crystal	symmetry	functional	bulk modulus B0 [GPa]	observed
Mg2GeO4	Pnma	DFT (r2SCAN)	123	bulk modulus = 120 GPa (olivine, single crystal, 298 K, adiabatic)
Ba7In3O2	Cmmm, no. 65	r2SCAN+rVV10	35	-
TlBS2	R-3m	DFT (r2SCAN)	22	-
CdZnSn2Sb4	I-4	DFT (r2SCAN)	45	-
D019 Ti3In	-	DFT (PBEsol)	118	-
Ti3GeO8	P2/m, no. 10	DFT (r2SCAN)	237	-
Ti4CNS2	P-3m1, no. 164	DFT (r2SCAN)	190	-
TbFe4C	P6/mmm, no. 191	DFT (r2SCAN)	155	-
pyrophanite (MnTiO3)	R-3, no. 148	DFT (r2SCAN)	178	bulk modulus = 170 GPa
Ag6MnTaSe8	F-43m, no. 216	DFT (r2SCAN)	21	-
Sc4BSe3	Cmmm, no. 65	DFT (r2SCAN)	91	-
Sc2CBi	P6_3/mmc, no. 194	DFT (r2SCAN)	97	-
zinc-blende MnN	F-43m, no. 216	DFT (PBEsol)	296	MnN (I4/mmm): bulk modulus = 173 GPa (powder, X-ray diffraction in a diamond anvil cell)
Cr4SiSe8	F-43m	DFT (r2SCAN)	56	-
pyrochlore Lu2V2O7	Fd-3m, no. 227	DFT (r2SCAN)	219	-
NiIr3Si2	P-4m2, no. 115	DFT (r2SCAN)	249	-
CaMg8	I4/mmm, no. 139	DFT (r2SCAN)	35	-
Y3CTe	Cmcm, no. 63	DFT (r2SCAN)	74	-
Hf7ZrO16	P1	DFT (r2SCAN)	220	-
ThGeS	I4/mmm, no. 139	r2SCAN+rVV10	109	-
Zr2Al3C4	P6_3/mmc, no. 194	DFT (r2SCAN)	201	Zr2Al3C4 (P63mc): bulk modulus = 195 GPa (ceramic)
Sr2SiO3Cl2	I4/m, no. 87	DFT (r2SCAN)	63	-
LuPdAl	P-62m, no. 189	DFT (r2SCAN)	110	-
BeCdSn2P4	I-4, no. 82	DFT (r2SCAN)	72	-